- ZrMoN2 in P-3m1, at 5 GPa: LDA (remark: doubtful) density of electronic states g(E) within roughly 0.2 eV on either side of the Fermi level 0.305 states/eV per atom
- Sr₂TiSnO₆ in P4/mmm, #123: mBJ theoretical band gap E_g 2.9 eV
- WGeSi in Amm2, #38: r2SCAN longest Ge bond length in the first coordination shell 2.718 Å
- BeZnSe₂ in P3m1, #156, +4.5% shear strain between [1-100] and [0001]: HSE06@PBE theoretical band gap E_g 3.3 eV
- InScNP in P3m1, #156, +2.25% biaxial strain in the (0001) plane: PET-OMAD-S (machine-learned potential) energy difference ΔE with respect to the unstrained lattice 9.678 meV per atom, average in-plane stress (σ_xx + σ_yy)/2 (tensile > 0) 3.514 GPa
- VTaCSi in R3m, +1% uniaxial strain along [0001]: PBE average Poisson strain -0.357 %
- LiO₄Br, two-dimensional crystal: PBE ionization potential (IP) 8.2 eV
- MoSeTe in R3m, #160: vdW-DF2 elastic stiffness c13 18.72 GPa, elastic stiffness c33 55.87 GPa, elastic stiffness c44 13.59 GPa, Poisson's ratio (Hill) 0.273
- hexagonal GaTe: LDA density of electronic states g(E) within roughly 0.2 eV on either side of the Fermi level 0.022 states/eV per atom
- Na2WF4Cl2 in P4/mmm: PET-MAD-S 1.6 (machine-learned potential) (remark: doubtful: it relaxed to a cell whose proportions differ from the given one's by over 8%) mean atomic volume 20 A^3/atom
- orthorhombic GeS₂: PET-OMAD-S (machine-learned potential) (remark: doubtful: it includes the strain energy of another functional's geometry) E − E(P42/nmc) -34.87 meV per atom
- cubic perovskite SrNbO₃ in Pm3̄m, #221: PBEsol density ρ 5.848 g/cm^3, nearest-neighbor distance averaged over all atoms 2.176 Å, lattice parameter a 4.019 Å, ⟨d⟩ from the Sr site to its 12 NNs 2.842 Å [measured: a = 4.02 Å (cubic perovskite)]
- NbCo₃ in Pm3̄m, #221, on the lattice of NbRu3: PBE (remark: without LO-TO splitting) highest optical phonon frequency at Γ 122 cm⁻¹
- Ni₂Ge in P6₃/mmc, #194: SCAN density of electronic states g(E) within roughly 0.2 eV on either side of the Fermi level 0.571 states/eV per atom
- HfGeO4 in P-4m2: PBE (remark: without LO-TO splitting) highest optical phonon frequency at Γ 708 cm⁻¹
- Ti₂VCu₃ in P3m1, #156, at 2 GPa: WC density of electronic states g(E) within roughly 0.2 eV on either side of the Fermi level 0.860 states/eV per atom
- FeCo₃ in P4/mmm, #123: rev-vdW-DF2 total magnetic moment per atom 1.8 μB per atom
- hcp Pd in P63/mmc: PBE lowest optical phonon frequency at Γ (imaginary shown as negative) 66.18 cm⁻¹
- Ag₃BrI₂ in P3̄m1, #164: r2SCAN directional harmonic mean hole mass ⟨1/m_h*⟩⁻¹ 0.496 m_e
- W₂TiGeSi₅ in I4mm, #107, +3% biaxial strain in the (001) plane: PBEsol relative change in the (001) interplanar spacing -1.213 %
- cubic perovskite SrTaO₃ in Pm3̄m, #221: PBEsol mean atomic volume 13 A^3/atom
- rock-salt YbSe in Fm-3m, +3% biaxial strain in the (001) plane: PET-OMat-S+D3(BJ) (machine-learned potential) energy difference ΔE with respect to the unstrained lattice 27.04 meV per atom, average in-plane stress (σ_xx + σ_yy)/2 (tensile > 0) 6.080 GPa
- CsRbZrCl₆ in F4̄3m, #216, +1.6% uniaxial strain along [110]: PBE energy difference ΔE with respect to the unstrained lattice 0.176 meV per atom, longitudinal stress in uniaxial tension (+) or compression (−) 0.173 GPa
- ordered Hf₀.₂₅Zr₀.₅Ti₀.₂₅O₂ in Pmm2, #25: SevenNet-l3i5 (machine-learned potential) mean atomic volume 11 A^3/atom